Computed values

[WC] NbSe2, sheet (remark: doubtful): density of states N(E) averaged over approximately EF ± 0.4 eV = 0.703 states/eV per atom
[GGA-PBE] aurostibite (AuSb2), neutral gold antisite on the antimony site, 24-atom cell: density of states N(E) averaged over approximately EF ± 0.4 eV = 0.456 states/eV per atom
[GGA-PBE] rock-salt ZrN: density of states N(E) averaged over approximately EF ± 0.4 eV = 0.336 states/eV per atom, shear modulus (VRH average) = 151.0 GPa, modulus of elasticity (Hill average) = 377.3 GPa, elastic tensor component C11 = 542.9 GPa, elastic tensor component C12 = 104.7 GPa, elastic tensor component C44 = 117.2 GPa [experiment: shear modulus = 159 GPa (NaCl type), Young's modulus = 510 GPa (fcc), C11 = 471 GPa (295 K, neutron scattering), C12 = 88 GPa (rock salt), C44 = 138 GPa (295 K, neutron scattering)]
[GFN1-xTB (tight binding)] ordered ZrS1.5Se0.5 (space group #156), neutral sulfur vacancy defect (site 1 of 3), 24-atom cell (remark: doubtful: it relaxed to a cell whose proportions differ from the given one's by over 8%): density of states N(E) averaged over approximately EF ± 0.4 eV = 0.609 states/eV per atom
[LAK] hafnium tantalum niobium carbide (HfTaNbC3) (space group #156): density of states N(E) averaged over approximately EF ± 0.4 eV = 0.266 states/eV per atom
[optB88-vdW] CoPt2Ni (space group P2/m): density of states N(E) averaged over approximately EF ± 0.4 eV = 1.334 states/eV per atom, spin polarization near the Fermi level = -43.12 %, maximum local spin moment = 1.825 Bohr magnetons
[GGA-PBEsol] hafnium tantalum boride (HfTaB2) (space group #123), silicon dopant on a boron site (next to 4 Hf and 2 Ta), 1 in 16: density of states N(E) averaged over approximately EF ± 0.4 eV = 0.325 states/eV per atom
[GFN1-xTB (tight binding)] S1 Se7 Ti1 Zr3 (space group #156), neutral selenium vacancy defect (site 1 of 7), 36-atom cell (remark: doubtful: it relaxed to a cell whose proportions differ from the given one's by over 8%): density of states N(E) averaged over approximately EF ± 0.4 eV = 0.796 states/eV per atom